Calculated properties

Formula; Symmetry; Case; Functional; Remark; Result; observed
InSiS3; P-31m; neutral S vacancy, S-rich; r²SCAN; -; defect formation enthalpy ΔH_f 2.7 eV; -
AuScS2; R-3m; -; r2SCANh; -; volume per atom 23 Å3/atom; -
TmPt8; I4/mmm; -; r²SCAN; -; volume per atom 16 Å3/atom; -
Y7AlNb8O32; P1; -; r2SCANh; -; magnetic moment per atom 0.0 μB per atom; -
KBaNbS4; Pnma; (001) surface; band alignment in G0W0 (on r2SCAN's bands); about 0.5 eV more on a face of like energy; "E_vac − E_VBM (G0W0, lowest-energy surface) 5.89 eV; G0W0 electron affinity 2.30 eV"; -
Cu2FeO4; Imma; -; r2SCAN+U; -; bulk elastic modulus 165 GPa; -
ZnSbO2Cl(100) slab; P2_1/m; -; band alignment in G0W0 (on r2SCAN's bands); -; "G0W0 ionization potential 8.46 eV; depth of the G0W0 conduction band minimum below the vacuum level at the most stable surface 3.85 eV"; -
Co2AlSi2; P-3m1; S_i defect; r²SCAN; -; "volume change on inserting one S atom 15.6 Å³; M_tot(host cell + one S atom) − M_tot(host cell) 0.59 Bohr magnetons"; -
BaCu3S3; Cmcm; -; HSE; -; magnetic moment per atom 0.0 μB per atom; -
Ba2CoTeO6; C2/m; neutral O vacancy, O-rich; r2SCAN+U; -; defect formation enthalpy ΔH_f 3.4 eV; -
Sr2AgScO4; P4/mmm; -; HSE; -; "calculated smallest direct band-gap energy E_g,dir 3.24 eV; calculated electronic band gap E_g with SOC included 3.12 eV"; -
HgCd2Se2S; Cmc21; -; r2SCAN with spin-orbit coupling; -; r²SCAN band gap including spin–orbit coupling 0.64 eV; -
Ni2BiS; I4/mmm; -; r2SCAN+rVV10; -; "shear modulus 29 GPa; Young's modulus (Y) 77 GPa"; -
TbAl4; Imma; -; r2SCAN, from the Fermi surface; -; mean free-carrier plasma frequency ω_pl 3.99 eV; -
Mg5Pd6Bi; Cmmm; (010) surface; r²SCAN; on the MgPd side of (010), with the saddle 0.26 eV below the gas; r²SCAN barrier height E_b for dissociative chemisorption of gaseous H2S 0.00 eV; -
Zr5TiN6(010) slab; Cmcm; -; r²SCAN; -; surface energy 2.1 J/m2; -
Al2HfO5; Cmcm; Ni_Al defect; r2SCAN, against HSE06's band edges; -; "donor level below the CBM 4.84 eV; acceptor CTL w.r.t. VBM 2.32 eV; depth of the deepest CTL from the closest band edge 2.32 eV"; -
ordered In0.5Ga1.5O3; Cm; -; r2SCAN, averaged at 300 K, over all directions; -; mean hole effective mass m_h* 4.08 mₑ; -
monoclinic NaNiO2; -; -; r2SCAN+U+rVV10; -; magnetic moment per atom 0.0 μB per atom; -
La2NbO5(210) slab; Pnma; -; r²SCAN; perhaps lowered by a distortion; surface energy 0.6 J/m2; -
Sb4O5Br2; P2_1/c; -; r2SCAN+rVV10; -; volume per atom 21 Å3/atom; volume 20.61 Å³/atom (293 K, diffraction)
PaAs(100) slab; Fm-3m; -; r²SCAN; -; vacuum work function 3.2 eV; -
MgPt15Si24; P3m1; -; r²SCAN; -; magnetic moment per atom 0.0 μB per atom; -
Mn2Pt5Zn; Pbam; (031) surface; r²SCAN; -; surface energy 1.9 J/m2; -
YRuIn5(113) slab; P4/mmm; -; r²SCAN; -; surface energy 1.0 J/m2; -
LiSr2Ge3; Pnnm; -; r²SCAN; -; bulk elastic modulus 43 GPa; -
LiMgAs; F-43m; -; HSE; -; calculated band gap E_g 2.1 eV; -
Pd6CuSb; C2/m; -; r²SCAN; -; volume per atom 15 Å3/atom; -
Zr3SiO; Cmcm; (130) surface; GGA-PBEsol; -; surface energy 1.6 J/m2; -
TaRu2(101) slab; Pnma; -; r²SCAN; -; vacuum work function 4.4 eV; -
KNaMg3O4(10-1) slab; P-1; -; r²SCAN; may be polar; surface energy 1.1 J/m2; -
Ca4Sb2S; I-42d; -; HSE; -; "calculated smallest direct band-gap energy E_g,dir 1.74 eV; calculated electronic band gap E_g with SOC included 1.57 eV; ρ 3.64 g/cm3; decomposition energy (negative if stable) 72 meV atom⁻¹"; -